DFT results

Pb4S3Se (Cmmm) by GGA-PBEsol → unit-cell parameter a 8.418 angstrom, b 11.90 angstrom, unit cell dimension c 4.209 angstrom, ρ 7.906 g/cm^3, average nearest-neighbour interatomic distance 2.957 angstrom
Ta$_{2}$Nb$_{4}$AsP$_{5}$ (Cm, monoclinic), [010] axis strained uniaxially by +1% by r²SCAN → unit-cell parameter a 11.93 angstrom, b 3.376 angstrom, unit cell dimension c 10.05 angstrom, ρ 8.236 g/cm^3, average nearest-neighbour interatomic distance 2.542 angstrom, distance from tantalum to the closest atom in its first coordination shell 2.532 angstrom
BaNiC$_{2}$O$_{6}$ (C2/m, monoclinic) by PBE+U → unit-cell parameter a 8.746 angstrom, b 5.051 angstrom, unit cell dimension c 6.343 angstrom, angle β between the conventional lattice vectors a and c 117.2 °
Ga$_{7}$AlP$_{2}$As$_{6}$ (R3, rhombohedral) by GGA-PBEsol → unit-cell parameter a 9.698 angstrom, unit cell dimension c 11.89 angstrom, ρ 5.279 g/cm^3, average nearest-neighbour interatomic distance 2.392 angstrom, distance from arsenic to the closest atom in its first coordination shell 2.422 angstrom, d$_{max}$ from As to its first coordination shell 2.501 angstrom
In$_{4}$NAsSb$_{2}$ (R3m, rhombohedral) by DFT-LDA → unit-cell parameter a 4.193 angstrom, unit cell dimension c 42.58 angstrom, ρ 6.083 g/cm^3, average nearest-neighbour interatomic distance 2.492 angstrom
Hf$_{5}$NbN$_{6}$ (C2/m, monoclinic), -1.5% biaxial strain parallel to (001) by GGA-PBE → unit-cell parameter a 13.72 angstrom, b 3.147 angstrom, unit cell dimension c 6.451 angstrom, ρ 13.06 g/cm^3, average nearest-neighbour interatomic distance 2.215 angstrom, distance from niobium to the closest atom in its first coordination shell 2.285 angstrom
Rh4Ni4Zn5C4 (Cmmm) by GGA-PBE → unit-cell parameter a 8.280 angstrom, b 17.16 angstrom, unit cell dimension c 2.727 angstrom
SrCaTiSnO$_{6}$ (Pmmm, orthorhombic), under 2.5 GPa by r²SCAN → unit-cell parameter a 3.959 angstrom, b 5.587 angstrom, unit cell dimension c 5.573 angstrom, ρ 5.258 g/cm^3, average nearest-neighbour interatomic distance 2.114 angstrom, average distance from the Ca site to its 12 nearest neighbors 2.785 angstrom
orthorhombic barium metatitanate, [100] axis strained uniaxially by -0.8% by GGA-PBE → unit-cell parameter a 3.950 angstrom, b 5.830 angstrom, unit cell dimension c 5.887 angstrom, ρ 5.713 g/cm^3, average nearest-neighbour interatomic distance 2.064 angstrom, distance from barium to the closest atom in its first coordination shell 2.790 angstrom [lab value: BaTiO3 (Amm2): a = 3.984, b = 5.674, c = 5.692 Å (diffraction, on the paper's own axes); unstrained BaTiO3 (perovskite, P4mm): density 6 g/cm³ (approximate)]
MgSnSiO5 (Amm2) by r²SCAN → unit-cell parameter a 9.824 angstrom, b 3.707 angstrom, unit cell dimension c 9.758 angstrom, ρ 4.693 g/cm^3, average nearest-neighbour interatomic distance 1.862 angstrom, distance from silicon to the closest atom in its first coordination shell 1.677 angstrom
NbW$_{3}$Se$_{6}$Te$_{2}$ (Pm, monoclinic), [010] axis strained uniaxially by +1.6% by PBE+D3(BJ) → unit-cell parameter a 5.815 angstrom, b 3.426 angstrom, unit cell dimension c 12.94 angstrom, ρ 8.848 g/cm^3, average nearest-neighbour interatomic distance 2.573 angstrom, distance from tellurium to the closest atom in its first coordination shell 2.724 angstrom
ordered Ge$_{0.5}$Si$_{1.5}$C$_{3}$ (Cm, monoclinic), -1.2% biaxial strain parallel to (010) by r²SCAN → unit-cell parameter a 16.17 angstrom, b 2.819 angstrom, unit cell dimension c 4.361 angstrom, ρ 3.943 g/cm^3, average nearest-neighbour interatomic distance 1.713 angstrom, distance from carbon to the closest atom in its first coordination shell 1.537 angstrom
indium monobromide, two-dimensional (2D) nanosheet by GGA-PBE → unit-cell parameter a 4.674 angstrom, average nearest-neighbour interatomic distance 3.026 angstrom, out-of-plane distance between the outermost atoms 3.407 angstrom
aluminium thiophosphate (I222, orthorhombic) by r2SCAN+D3(BJ) → unit-cell parameter a 5.615 angstrom, b 5.633 angstrom, unit cell dimension c 9.178 angstrom, ρ 2.130 g/cm^3, average nearest-neighbour interatomic distance 2.083 angstrom
CaZrCd$_{4}$Sb$_{4}$ (P2/m, monoclinic) by GGA-PBEsol → unit-cell parameter a 7.000 angstrom, b 5.056 angstrom, unit cell dimension c 7.451 angstrom, ρ 6.726 g/cm^3, average nearest-neighbour interatomic distance 2.920 angstrom, angle β between the conventional lattice vectors a and c 91.26 °
Ti$_{5}$Mn$_{2}$Os$_{21}$ (P$\bar{3}$m1, trigonal) by GGA-PBE → unit-cell parameter a 5.457 angstrom, unit cell dimension c 15.54 angstrom